Simulation summary

Within PBE, AlGaIn2Sb2As2 (Pmm2) is found to have a highest zone-centre vibration of the computed cell of 307.9 cm⁻¹. Within PBEsol, ordered Hf0.2Ti0.8N (I4/m) is found to have a lattice constant a of 6.760 Å and a lattice constant c of 4.281 Å. In3PSb2 (Imm2) was studied in revPBE+D3(BJ) (remark: doubtful: it includes the strain energy of another functional's geometry), where its formation energy equals -0.02 eV per atom. Within rev-vdW-DF2, SiMoN2H4 (Amm2) is found to have a volume of 10.9 Å³ per atom. ordered Hf0.5Zr0.5O2 (I41/a) was studied in PET-MAD-S 1.6 (machine-learned potential), where its volume equals 11.2 Å³ per atom. a (100)-oriented ZnHg3MgTe5 surface (Imm2) (t_film = 9.1 Å) was studied in PBEsol, where its ionization potential equals 5.11 eV. A two-dimensional structure of InSe (R3m) (3L) was studied in r2SCAN+rVV10, where its electron affinity equals 4.56 eV. Measurements on InSe (layered, R3m) find an electron affinity of 4.45 eV (few layers). a (11-20)-oriented ilmenite-type TaLiO3 surface (t_film = 5.3 Å) was studied in AM05, where its surface energy equals 0.67 J/m². TlRbTe (Pnma) was studied in PBEsol, where its volume equals 40.7 Å³ per atom. Within PBE, an Al-on-Si substitution in FeSi-type CoSi (sublattice concentration 1/16) is found to have a lattice constant a of 4.439 Å, a mean distance from the doped site to its 13 nearest neighbours of 2.569 Å and a change in volume per atom of 0.670 %. Pt3Fe (Pmmm) was studied in PBE, where its net magnetic moment equals 0.96 μB per atom. When Pt3Fe (disordered fcc, Fm-3m) is measured, the saturation moment per atom is 1 μB (disordered by cold working, low temperature). The (110) surface of InGa2As3 (Cmc21) (8.0 Å film) was studied in PBEsol, where its electron affinity equals 3.83 eV. Within PBEsol, a (11-20)-oriented KO3Br surface (R3m) (t_film = 14.8 Å) is found to have a mean distance to the nearest neighbour of 1.893 Å, a distance between the film's outermost nuclei of 13.78 Å and a shortest distance between two atoms of 1.666 Å. Within optB88-vdW, ScLaO3 (R-3c) is found to have a volume of 13.4 Å³ per atom. In experiments on ScLaO3 (Pnma), the volume is 13.31 Å³/atom (diffraction). Within HSE06+D3(BJ), the (10-10) surface of alpha-quartz SiO2 (P3121) (10.0 Å film) is found to have an ionization potential of 9.16 eV. In experiments on SiO2 (amorphous), the ionisation energy is 9.4 eV. Within rev-vdW-DF2, the (100) surface of PtNi2Al3 (Cmmm) (4.1 Å film) is found to have a work function of 5.06 eV. TaAlPb2O6 (Fm-3m) was studied in r2SCAN, where its mean electron effective mass equals 0.28 electron masses. Tl2Ni2Fe2TeS3 (C2) was studied in PBEsol (remark: not the ground state), where its volume equals 18.9 Å³ per atom. Within rev-vdW-DF2, a two-dimensional structure of rhombohedral CrCl3 (R-3) (1 monolayer) is found to have an electron affinity of 4.99 eV. Within PET-OMat-S (machine-learned potential), a (001)-oriented Al12W surface (Im-3) (t_film = 11.4 Å) is found to have a surface energy of 1.19 J/m². Ca2BaSb2 (P-3m1) was studied in PBEsol, where its calculated smallest direct gap equals 1.686 eV. Within PBEsol, PtCoSi4 (R-3m) is found to have a formation energy of -0.55 eV per atom. Cu2Pt (P21/m) was studied in r2SCAN, where its shortest distance between two atoms equals 2.549 Å. SnCs2BrCl2I3 (Cm) was studied in LDA, where its hole mass (harmonic mean over directions) equals 0.780 m_e.